DFT results

Within HSEsol+SOC, a Zn$_{2}$In$_{2}$O$_{5}$(11$\bar{2}$0) slab (space group #160) (6.9 Å thick film) is found to have a theoretical direct band gap of 2.392 eV.
Within HSE06, a Cs$_{2}$AgAuTe$_{2}$(11$\bar{2}$0) slab (space group #187) (4.7 Å thick film) is found to have a theoretical direct band gap of 2.554 eV.
Within HISS, Li2CaBr4 (space group C2/m) is found to have a theoretical direct band gap of 6.458 eV.
Within HSE06, the (110) surface of AgBSe2 (space group I-42d) (8.0 Å film) is found to have a theoretical direct band gap of 2.626 eV.
a Cd$_{2}$Zn$_{3}$Se$_{5}$(100) slab (space group #119) (6.1 Å thick film) was studied in HSE06, where its theoretical direct band gap equals 2.468 eV.
a GeSi$_{3}$(110) slab (space group #122) (H-terminated 15.5 Å slab) was studied in LDA, where its theoretical direct band gap equals 0.761 eV.
a LiAgC$_{2}$(11$\bar{2}$0) slab (space group #187) (5.6 Å thick film) was studied in optB88-vdW, where its theoretical direct band gap equals 2.238 eV.
a Cd$_{4}$S$_{3}$Te(11$\bar{2}$0) slab (space group #160) (8.5 Å thick film) was studied in HISS+SOC, where its theoretical direct band gap equals 2.406 eV.
A (001)-cut slab of MgCd$_{4}$O$_{5}$ (about 9 Å thick, with calcium in place of the outermost cadmium) was studied in HSE12s, where its theoretical direct band gap equals 3.424 eV.
The (001) surface of RbAgS3 (space group C2/c) (10.5 Å film) was studied in HSE06, where its theoretical direct band gap equals 2.613 eV.
Within HSE06+D3, a sheet of WSSe (space group Pnnm) (1 layer) is found to have a theoretical direct band gap of 2.308 eV. Experiment gives WSSe (alloy, P63/mmc) an optical gap of 1.77 eV (1 layer, micro-photoluminescence peak).
Within PBEsol, a SrAuP(11$\bar{2}$0) slab (space group #187) (4.3 Å thick film) is found to have a theoretical direct band gap of 0.688 eV.
CsCu$_{2}$Cl$_{2}$I (space group #11) was studied in HSE06, where its theoretical direct band gap equals 3.482 eV.
a Sc$_{2}$InAl$_{2}$N$_{5}$(010) slab (space group #44) (4.4 Å thick film) was studied in r²SCAN, where its theoretical direct band gap equals 2.017 eV.
Within HSE06, a zirconium germanate(010) slab (space group #14) (9.3 Å thick film) is found to have a theoretical direct band gap of 4.636 eV.
Within r²SCAN+rVV10, a nanosheet of SnGeO$_{3}$ (space group #148) (layer count 1) is found to have a theoretical direct band gap of 4.383 eV.
Within PBEsol, a Ca$_{2}$MgSbBi(100) slab (space group #36) (9.4 Å thick film) is found to have a theoretical direct band gap of 0.324 eV.
Within HSE06, a strontium telluride(10$\bar{1}$0) slab (space group #194) (15.9 Å thick film) is found to have a theoretical direct band gap of 2.593 eV. When bulk SrTe (Fm-3m) is measured, the smallest direct gap is 3.6 eV (optical spectroscopy).
a SrMg$_{2}$Sn$_{2}$(100) slab (space group #129) (7.1 Å thick film) was studied in r²SCAN, where its theoretical direct band gap equals 0.437 eV.
Within HSEsol, silicon monotelluride (space group #5) is found to have a theoretical direct band gap of 1.110 eV.
Within HSE06, a CdHgSSe(100) slab (space group #31) (4.2 Å thick film) is found to have a theoretical direct band gap of 2.655 eV.
a HgZnO$_{2}$(10$\bar{1}$0) slab (space group #166) (5.5 Å thick film) was studied in r²SCAN, where its theoretical direct band gap equals 0.204 eV.
a HgZnSeTe(11$\bar{2}$0) slab (space group #156) (8.6 Å thick film) was studied in r²SCAN, where its theoretical direct band gap equals 1.386 eV.
Within r²SCAN+D4, a CaMg$_{5}$P$_{4}$(11$\bar{2}$0) slab (space group #164) (8.4 Å thick film) is found to have a theoretical direct band gap of 1.758 eV.
a Sr$_{2}$Bi$_{2}$O$_{2}$Se$_{3}$(010) slab (space group #12) (4.1 Å thick film) was studied in HSE06, where its theoretical direct band gap equals 3.080 eV.
Within HSE06, the (010) surface of Bi2Te2Se (space group P21/m) (4.3 Å film) is found to have a theoretical direct band gap of 1.123 eV. Experiment gives bulk Bi2Te2Se (kawazulite, rhombohedral tetradymite-type, R-3m) a band gap of 0.3 eV (single crystal, 295 K, infrared reflectance with Kramers-Kronig analysis).
Within PBEsol, a Rb$_{2}$KOCl(110) slab (space group #63) (3.9 Å thick film) is found to have a theoretical direct band gap of 0.922 eV.
Within PBEsol, a sheet of HfZr3S8 (space group P2/m) (2 layers) is found to have a theoretical direct band gap of 1.049 eV.
a Zn$_{2}$GeTe$_{4}$(101) slab (space group #121) (5.3 Å thick film) was studied in HSE06, where its theoretical direct band gap equals 2.194 eV.
an AgCd$_{2}$AlO$_{4}$(100) slab (space group #121) (12.6 Å thick film) was studied in PBEsol (remark: doubtful: the gap is so narrow that the bands may be crossed or inverted), where its theoretical direct band gap equals 0.157 eV.
CsZnI$_{3}$ (space group #12) was studied in MS2, where its theoretical direct band gap equals 3.689 eV.
Within BLYP, LiLa$_{2}$O$_{3}$H (space group #71) is found to have a theoretical direct band gap of 2.849 eV.